Computed values

Cs2ZnSnTe4 (#121)
functional: PET-OMat-S (machine-learned potential)
remark: without LO-TO splitting
highest optical phonon frequency at Γ: 191 cm-1

Sb3Se2 (#166), -2.4% (0001) biaxial strain
functional: r2SCAN
remark: without LO-TO splitting
highest optical phonon frequency at Γ: 198 cm-1

NaMoCl6 (R-3)
functional: PBEsol
remark: without LO-TO splitting
highest optical phonon frequency at Γ: 360 cm-1

ZnPd2Cu (#225), -1.6% (110) biaxial strain
functional: PBEsol
remark: without LO-TO splitting
highest optical phonon frequency at Γ: 244 cm-1

LaMnGa (P4/nmm)
functional: PBEsol
remark: not the ground state; without LO-TO splitting
highest optical phonon frequency at Γ: 232 cm-1

La3AuGa2 (#123)
functional: HSE06
remark: without LO-TO splitting
highest optical phonon frequency at Γ: 130 cm-1

Ni3AgAu2In6 (#148)
functional: PET-MAD-S 1.6 (machine-learned potential)
remark: without LO-TO splitting
highest optical phonon frequency at Γ: 220 cm-1

MgCdTe2 (P-4m2)
functional: r2SCAN
remark: without LO-TO splitting
highest optical phonon frequency at Γ: 279 cm-1

Ti2CuAg3 (#187), -1.5% (11-20) biaxial strain
functional: r2SCAN
remark: without LO-TO splitting
highest optical phonon frequency at Γ: 241 cm-1

Pt2Ni2CuRu3 (#69), +1% (001) biaxial strain
functional: r2SCAN
remark: without LO-TO splitting
highest optical phonon frequency at Γ: 258 cm-1

CdGaSbTe (#160), +2.25% (0001) biaxial strain
functional: SevenNet-0 (machine-learned potential)
remark: without LO-TO splitting
highest optical phonon frequency at Γ: 156 cm-1

Hf2CoCuGe2 (#156)
functional: MACE-MPA-0 (machine-learned potential)
remark: without LO-TO splitting
highest optical phonon frequency at Γ: 247 cm-1

ScNbO4 (#30)
functional: PBEsol
remark: without LO-TO splitting
highest optical phonon frequency at Γ: 829 cm-1

TaPd (#129), -3% (001) biaxial strain
functional: HSE06
remark: without LO-TO splitting
highest optical phonon frequency at Γ: 218 cm-1

PtNi5 (#187), +1.5% (0001) biaxial strain
functional: HSE06
remark: doubtful; without LO-TO splitting
highest optical phonon frequency at Γ: 267 cm-1

AgZn2InO4 (I-42m)
functional: r2SCAN
remark: without LO-TO splitting
highest optical phonon frequency at Γ: 576 cm-1

LaScRu (#129)
functional: PET-MAD-S 1.6 (machine-learned potential)
remark: doubtful: it relaxed to a cell whose proportions differ from the given one's by over 8%; without LO-TO splitting
highest optical phonon frequency at Γ: 222 cm-1

Ca3Mg2Cu2As4 (#164)
functional: HSE06
remark: without LO-TO splitting
highest optical phonon frequency at Γ: 299 cm-1

Hf3Rh6Zn2Ga (#71)
functional: PBEsol
remark: without LO-TO splitting
highest optical phonon frequency at Γ: 207 cm-1

MoP (P-6m2)
functional: r2SCAN
remark: without LO-TO splitting
highest optical phonon frequency at Γ: 409 cm-1
experiment: highest zone-centre phonon 409 cm⁻¹ (single crystal, Raman at room temperature)

Rb2AuInBr4 (#10)
functional: MACE-MPA-0 (machine-learned potential)
remark: without LO-TO splitting
highest optical phonon frequency at Γ: 218 cm-1

AgCuIn2Te4 (#82), 4 GPa
functional: HSE06
remark: without LO-TO splitting
highest optical phonon frequency at Γ: 194 cm-1

CaAl2As2 (R-3m)
functional: PBEsol
remark: without LO-TO splitting
highest optical phonon frequency at Γ: 420 cm-1

ordered Al0.5In0.5N (#115), under uniaxial strain of +2% in the [100] direction
functional: r2SCAN+D3(BJ)
remark: without LO-TO splitting
highest optical phonon frequency at Γ: 642 cm-1

MnRh2Al3 (#123), lattice parameters set to MnCo2Al3 values
functional: SOGGA
remark: without LO-TO splitting
highest optical phonon frequency at Γ: 463 cm-1

Ba2N2H (#15), +1% (001) biaxial strain
functional: r2SCAN
remark: without LO-TO splitting
highest optical phonon frequency at Γ: 1306 cm-1

YAgSeS (#156), +1% (0001) biaxial strain
functional: r2SCAN
remark: without LO-TO splitting
highest optical phonon frequency at Γ: 320 cm-1

SrHfNb2O8 (#164)
functional: r2SCAN+D3(BJ)
remark: without LO-TO splitting
highest optical phonon frequency at Γ: 961 cm-1

NiAsTe (Pmn21)
functional: HSE06
remark: without LO-TO splitting
highest optical phonon frequency at Γ: 249 cm-1

ZrS3 (#11), under uniaxial strain of +1.5% in the [100] direction
functional: rev-vdW-DF2
remark: without LO-TO splitting
highest optical phonon frequency at Γ: 505 cm-1
experiment: unstrained ZrS3 (P21/m): highest zone-centre phonon 530 cm⁻¹ (298 K, Ag mode, Raman)

ordered Sn0.125Ge0.875 (#121)
functional: PBEsol
remark: without LO-TO splitting
highest optical phonon frequency at Γ: 275 cm-1
experiment: Sn0.125Ge0.875 (alloy, diamond cubic, biaxially strained, Fd-3m): highest zone-centre phonon 291.1 cm⁻¹ (film, 300 K, Raman spectroscopy)

PdSnF6 (R-3), -0.75% biaxial strain in the (0001) plane
functional: PBEsol
remark: without LO-TO splitting
highest optical phonon frequency at Γ: 509 cm-1